DFT results

formula & symmetry & system & functional & remark & result & experiment \\
\hline
RbKLiP & #11 & - & LDA & doubtful: it includes the strain energy of another functional's geometry & formation energy -0.46 eV/atom & - \\
FeIr4In3 & P4/mmm & - & PBEsol & - & density of states within about 0.2 eV of the Fermi level 0.459 states/eV per atom; spin polarisation near the Fermi level -17.24 %; shear modulus (Hill average) 72.77 GPa; Young's modulus (Hill average) 196.1 GPa; elastic constant C11 292.3 GPa; elastic constant C12 151.5 GPa & - \\
PbZrSi2O7 & C2 & - & GW (G0W0@HSE06) & - & calculated smallest direct gap 5.880 eV & - \\
PbCO$_{3}$ (lead(II) carbonate) & #59 & under 2 GPa pressure & revTPSS & - & mean electron effective mass 1.31 m_e & - \\
Fe$_{4}$Sb$_{4}$Se$_{3}$S & #1 & under 10 GPa pressure & LDA & doubtful: the k-points may have missed a band edge, or a crossing of bands & calculated band gap 0.64 eV & - \\
LiMgLa2Ru2Si4 & C222 & +3% biaxial strain in the (001) plane, other dimensions held & r2SCAN & - & calculated band gap 0.00 eV & - \\
MnPtAl & #194 & - & BEEF-vdW & - & bulk modulus 114 GPa & - \\
CdAl$_{4}$SbAs$_{3}$Se & #6 & - & PBE0-1/3 & - & calculated band gap 2.82 eV & - \\
Sc$_{3}$Y$_{2}$Ga$_{2}$N$_{7}$ & #160 & under 3 GPa pressure & PBEsol & - & mean electron effective mass 0.33 m_e & - \\
NaCuBrI & #156 & constrained to the AgCuBrI lattice & PET-OMat-S (machine-learned potential) & - & lowest optical phonon at the zone centre (negative if imaginary) 22.25 cm⁻¹ & - \\
Ba2IrPtSe6 & Fm-3m & - & PBEsol & - & volume 24.9 Å³/atom & - \\
NiMoH$_{6}$ & #166 & - & HSE06 & - & lowest optical phonon at the zone centre (negative if imaginary) -405.2 cm⁻¹ & - \\
Ti$_{4}$AgAl$_{5}$ & #123 & ε = +2.4% along [001], all other strain components zero & HSE06 & - & density of states within about 0.2 eV of the Fermi level 0.395 states/eV per atom & - \\
NaNCO & #160 & under 8 GPa pressure & PBEsol & - & change in volume -18.23 % & - \\
Y5Mo2O12 & C2/m & - & PBEsol+DMFT & - & largest lasting moment of a d shell in the paramagnet 0.335 μB; largest instantaneous moment of a d shell 1.571 μB & - \\
AgAlS$_{2}$ (silver aluminum disulfide) & #156 & - & r2SCAN & - & calculated band gap 2.32 eV & AgAlS2 (I-42d): band gap = 3.19 eV (the energy of the direct band-edge exciton, at 300 K, by thermoreflectance spectroscopy, on a single crystal) \\
SnSeO & #144 & +0.5% isotropic strain within the (0001) plane & HSE06 & - & calculated band gap 2.06 eV & - \\
MgIn$_{2}$HfO$_{6}$ & #148 & - & TASK & - & calculated band gap 4.33 eV & - \\
FeSe (ferrous selenide) & #194 & - & MACE-MPA-0 (machine-learned potential) & - & formation energy -0.08 eV/atom & formation enthalpy = -75 kJ/mol (NiAs type, 298 K) \\
TiB$_{2}$ (titanium diboride) & #166 & - & PBEsol & - & volume 9.2 Å³/atom & TiB2 (P6/mmm): volume = 8.55 Å³/atom (diffraction) \\
Y$_{4}$Ir$_{3}$Au & #123 & under 1.5 GPa pressure & PET-OMat-S (machine-learned potential) & - & volume 20.7 Å³/atom & - \\
AlBiO$_{3}$ & #12 & (001)-plane biaxial strain: +2%, cell clamped out of plane & r2SCAN & - & onset of strong absorption (10 per μm) 3.857 eV; reflectance at 589 nm 15.95 %; refractive index at 589 nm 2.330; extinction coefficient at 589 nm 0.000; refractive index at 193 nm 2.036; extinction coefficient at 193 nm 1.379 & - \\
TiV$_{2}$NiSi$_{2}$ & #166 & - & PET-OMat-S (machine-learned potential) & - & formation energy -0.06 eV/atom & - \\
GaAl$_{2}$As$_{3}$ & #156 & +2.4% isotropic strain within the (0001) plane & HSE06 & - & calculated smallest direct gap 1.587 eV; hole mass (harmonic mean over directions) 0.214 m_e; energy relative to the unstrained cell 12.94 meV/atom; mean in-plane stress, positive in tension 3.741 GPa & - \\
hexagonal InGaO$_{3}$ & - & sheared by +0.75% between the [1$\bar{1}$00] and [0001] axes & M06-HF & - & calculated smallest direct gap 11.69 eV & unstrained InGaO3 (β-Ga2O3 type, C2/m): band gap = 3.3 eV (approximate) \\
CrF$_{6}$ (chromium(VI) fluoride) & #148 & under 2 GPa pressure & r²SCAN+rVV10 & - & volume 10.9 Å³/atom & - \\
Ti$_{4}$FeRh & #123 & uniaxially strained by -1.5% along [110] & MS-PBEl & - & density of states within about 0.2 eV of the Fermi level 0.776 states/eV per atom; energy relative to the unstrained cell 2.659 meV/atom; uniaxial stress, positive in tension -2.803 GPa & - \\
GaLuO3 & Cmcm & - & SevenNet-0 (machine-learned potential) & - & lowest optical phonon at the zone centre (negative if imaginary) 84.24 cm⁻¹ & - \\
AgGaTe$_{2}$ (silver gallium ditelluride) & #122 & - & r2SCAN & - & mean electron effective mass 0.08 m_e & - \\
BaPbHgO2I2 & Cm & - & r2SCAN & - & density 7.000 g/cm³; mean distance to the nearest neighbour 2.568 Å; lattice constant a 12.32 Å; lattice constant b 4.289 Å; lattice constant c 8.893 Å; β of the conventional cell 123.0 ° & - \\
UNi$_{4}$Sn & #216 & - & r2SCAN & - & density of states within about 0.2 eV of the Fermi level 1.042 states/eV per atom; spin polarisation near the Fermi level 51.67 %; largest spin moment on one atom 1.447 μB & - \\
BaCoO$_{2}$ & #67 & -0.75% isotropic strain within the (010) plane & HSE06 & - & net magnetic moment 0.00 μB/atom & - \\